Calculated properties

Calculations on LiScIrP (space group F-43m) with vdW-DF3-opt1 yield an average volume per atom of 14 Å^3/atom.
With DFT-HSE06, we obtain for Cd4ZnS4Te (space group Imm2) an average volume per atom of 26 Å^3/atom.
Calculations on WMo2 (space group P-1) (biaxially strained by +1.5% in the (010) plane) with PET-MAD-S 1.6 (machine-learned potential) yield an average volume per atom of 16 Å^3/atom.
Calculations on YMnNiGe2 (space group F222) with DFT-r2SCAN (remark: doubtful) yield an average volume per atom of 17 Å^3/atom.
With DFT-HSE06, we obtain for Mg4VO5 (space group I4/m) (remark: not the ground state) an average volume per atom of 9 Å^3/atom.
Calculations on FeRuCuAl3 (space group I4/mmm) with PET-OMat-S (machine-learned potential) yield an average volume per atom of 13 Å^3/atom.
Calculations on RhCuAl6 (space group P4/mmm) with DFT-r2SCAN yield an average volume per atom of 14 Å^3/atom.
Calculations on Ba3SrAu4Sn2 (space group C2) with SevenNet-l3i5 (machine-learned potential) yield an average volume per atom of 31 Å^3/atom.
Calculations on Ag3Sb (space group Pmmn) (biaxially strained by +0.75% in the (010) plane) with r²SCAN+SOC yield an average volume per atom of 20 Å^3/atom. Measurements on unstrained Ag3Sb (Pmmn) find a volume of 19.03 Å³/atom (diffraction).
With DFT-HSE06, we obtain for cubic Laves phase TiCo2 an average volume per atom of 12 Å^3/atom. Measurements on it find a volume of 12.55 Å³/atom (diffraction).
Calculations on MgCd2S2Te (space group P3m1) with DFT-r2SCAN yield an average volume per atom of 28 Å^3/atom.
Calculations on MgCd5S6 (space group Cm) with CHGNet 0.3.0 (machine-learned potential) yield an average volume per atom of 26 Å^3/atom.
With DFT-r2SCAN, we obtain for Mn3WB8 (space group Fmmm) an average volume per atom of 8 Å^3/atom.
Calculations on MoN2 (space group P63/mmc) with DFT-PBEsol yield an average volume per atom of 9 Å^3/atom.
With MACE-MPA-0 (machine-learned potential), we obtain for NaAuSrSe2 (space group P2/c) an average volume per atom of 28 Å^3/atom.
With optB86b-vdW, we obtain for Nb3Mn2Ag (space group P4/mmm) an average volume per atom of 15 Å^3/atom.
With DFT-PBEsol, we obtain for YZrIr2Al (space group I-4m2) an average volume per atom of 19 Å^3/atom.
With PET-OMat-S (machine-learned potential), we obtain for W2IrRu (space group P4/mmm) an average volume per atom of 15 Å^3/atom.
With DFT-PBEsol, we obtain for B8 AlP (pressurized to 2 GPa) an average volume per atom of 16 Å^3/atom.
Calculations on SnGeSi4 (space group P3m1) with PET-OMAD-S (machine-learned potential) yield an average volume per atom of 23 Å^3/atom.
With DFT-r2SCAN, we obtain for Cs2PbZn2O4 (space group C2/m) an average volume per atom of 19 Å^3/atom.
With MACE-MPA-0 (machine-learned potential), we obtain for KNaMgSiS4 (space group I222) an average volume per atom of 23 Å^3/atom.
With DFT (LDA), we obtain for Li5CdCu4 (space group Cmmm) an average volume per atom of 13 Å^3/atom.
With DFT-r2SCAN, we obtain for RuMoSi4C6 (space group P3m1) an average volume per atom of 11 Å^3/atom.